Simulation summary

With GGA-PBEsol, we obtain for ScZnRhO4 (Imma) (biaxially strained by +1.5% in the (100) plane, cell otherwise fixed) (remark: doubtful) a static dielectric constant of 16. With PBEsol+D3(BJ), we obtain for BeZn2O3 (Imm2) a volume of 10 Å³ per atom. Calculations on LaH2I (R-3m) (applied [11-20]–[1-100] shear of +4.5%) with r2SCAN+D3(BJ) yield a lowest optical phonon at the zone centre (negative if imaginary) of 34.96 cm⁻¹. With HSE, we obtain for Ga4BSb5 (I-4) a calculated band gap of 1.1 eV. With rev-vdW-DF2, we obtain for ordered In0.5Ga0.5S0.5Se0.5 (P3m1) ((0001) in-plane biaxial strain of -1.5%) a calculated smallest direct gap of 0.571 eV. With GGA-PBEsol, we obtain for HfCuNiAl (F-43m) an elastic constant C44 of 72.19 GPa, a Drude plasma energy (mean over directions) of 3.911 eV, a resistivity times mean free path, ρλ (mean over directions) of 14.95 10⁻¹⁶ Ω m², a Poisson's ratio (Hill average) of 0.346, a longitudinal speed of sound in a polycrystal of 4.923 km/s and a transverse speed of sound in a polycrystal of 2.387 km/s. With PET-MAD-S 1.6 (machine-learned potential), we obtain for In3Al2P4As (R3m) a shear modulus (Hill average) of 34.74 GPa, a Young's modulus (Hill average) of 89.06 GPa, an elastic constant C11 of 121.5 GPa, an elastic constant C12 of 45.15 GPa, an elastic constant C13 of 36.25 GPa and an elastic constant C33 of 134.3 GPa. Calculations on CoInSi (P21/m) (+3% biaxial strain in the (010) plane) with PET-OMat-S (machine-learned potential) yield an energy relative to the unstrained cell of 16.57 meV/atom and a mean in-plane stress, positive in tension of 5.161 GPa. Calculations on In2BNSb2 (Cm) with PET-OMat-S (machine-learned potential) (remark: without LO-TO splitting) yield a highest zone-center phonon frequency of 948 cm⁻¹. With TASK, we obtain for NO2 (nitrogen dioxide) (Im-3) a calculated smallest direct gap of 3.608 eV. With MACE-MPA-0 (machine-learned potential), we obtain for NaAgTe (Cmme) (remark: doubtful: it relaxed to a cell whose proportions differ from the given one's by over 8%) a formation energy of -0.5 eV per atom. With r²SCAN, we obtain for Si4C3Ge (Pmm2) (under 3 GPa pressure) a volume of 12 Å³ per atom. With r²SCAN, we obtain for Na3WO3F3 (R3) (-1.2% uniaxial deformation along [0001]) (remark: without LO-TO splitting) a highest zone-center phonon frequency of 935 cm⁻¹. With HSE06+D3(BJ), we obtain for HfZrSnSe6 (R3) a formation energy of -1.1 eV per atom. Calculations on Hf3WSe5Te3 (P3m1) with DFT-LDA yield a calculated band gap of 0.0 eV. With r²SCAN, we obtain for Ba4SbAs3O14 (C2/m) (remark: doubtful: the cell and its end members may not have kept one structure) an energy of mixing from Ba2Sb2O7 and Ba2As2O7 in the Imma structure of -15.48 meV/atom. With DSH, we obtain for CsRbSbF5 (Amm2) ((100) in-plane biaxial strain of +0.8%) a calculated band gap of 8.6 eV. Calculations on ordered Sn0.5Si0.5O2 (Pmmm) with r2SCAN+D3(BJ)-ATM yield a formation energy of -2.2 eV per atom. Calculations on HfZrNiSi3 (Amm2) with HSE yield a calculated band gap of 0.0 eV. With GGA-PBEsol, we obtain for Ti3C2 (P-3m1) (using the Zr3C2 cell parameters) (remark: doubtful: a control may not isolate what it is meant to, or may not be quite as described) a resistivity times mean free path, ρλ (along c) of 38.20 10⁻¹⁶ Ω m². Calculations on La2S2Te (Immm) with DD-r2SCANH yield a calculated band gap of 3.3 eV. Calculations on MgZnO2 (P63mc) with TPSSh yield a calculated band gap of 2.7 eV. Experiment gives MgZnO2 (alloy, P63mc) a band gap of 4.5 eV (film). Calculations on ZrSc2Pt3Pd3In3 (Imm2) with r2SCAN+D3(BJ) yield a volume of 17 Å³ per atom. Calculations on ordered Ga0.75Al0.25P0.25As0.75 (Pmm2) ((001) in-plane biaxial strain of +1.5%) with r2SCAN+D4 (remark: without LO-TO splitting) yield a highest zone-center phonon frequency of 416 cm⁻¹. Calculations on MoZn3 (Pm-3m) with HSE yield a density of states within about 0.2 eV of the Fermi level of 0.178 states/eV per atom and a mean Fermi velocity of 5.955 10⁵ m/s. With r²SCAN, we obtain for ordered ZrSiTe0.5Se0.5 (P4mm) ((110) in-plane biaxial strain of -2%) a strain normal to the (110) plane of 0.604 %. Calculations on Bi2O2Se (bismuth oxyselenide) (I4/mmm) ((100) in-plane biaxial strain of +3%) with r²SCAN (remark: without LO-TO splitting) yield a highest zone-center phonon frequency of 421 cm⁻¹. With rSCAN, we obtain for MnTiNbAu (P4mm) a calculated band gap of 0.0 eV. Calculations on ScBrI2 (P2_1/m) with r2SCAN+D3(BJ) yield a mean electron effective mass of 1.09 electron masses. Calculations on ZnIn2ZrN4 (I-4) with PBEsol0 yield a volume of 14 Å³ per atom. With HSE, we obtain for HfPtZn2 (F-43m) a formation energy of -0.7 eV per atom. With r2SCAN+rVV10, we obtain for Ga6SbAs5 (Cm) a calculated smallest direct gap of 0.587 eV.